Simulation summary

Cu₂InO₄Y (space group C2/m) / DFT-LDA / computed energy gap 1.17 eV
ordered ZnIn₀.₅Al₁.₅O₄ (space group Cm), ε_[100] = -1%, uniaxial / HSE06@PBE / computed energy gap 3.98 eV
monoclinic tungstia (space group P2₁/c) / HSE06 hybrid DFT / computed energy gap 2.54 eV [lab value: band gap = 2.7 eV (indirect)]
ordered Mg₀.₂₅Cd₀.₂₅Zn₀.₅O (space group P3m1), ordering with P3m1 symmetry, 30% of pairs unlike / HSE06@PBE / computed energy gap 1.82 eV
barium zinc oxide (space group P3m1), at 0.5 GPa / DFT (PBE) / computed energy gap 1.03 eV
CdGdHgPt (space group F4̄3m), +2.4% [111] uniaxial strain, lateral dimensions fixed / DFT (PBE) / computed energy gap 0.00 eV
Ru₂S₂SeSn (space group Pc), ε_[010] = +1%, uniaxial / DFT (PBEsol) / computed energy gap 0.00 eV
Sr2CuO3 (space group Immm) / PBE+D3 / computed energy gap 0.00 eV [lab value: band gap = 1.5 eV (single-chain cuprate)]
BN, sheet / HSE06 hybrid DFT / computed energy gap 5.62 eV
CoCu₃ (space group Pmm2) / rSCAN / computed energy gap 0.00 eV
ordered Hf₀.₇₅Zr₀.₂₅S₂ (space group C2/m) / HSE06@PBE / computed energy gap 1.68 eV
SSeSn (space group P2/m) / PBE+D3(BJ) / computed energy gap 0.71 eV [lab value: SSeSn (alloy, P-3m1): band gap = 1.59 eV (nanostructure, diffuse reflectance)]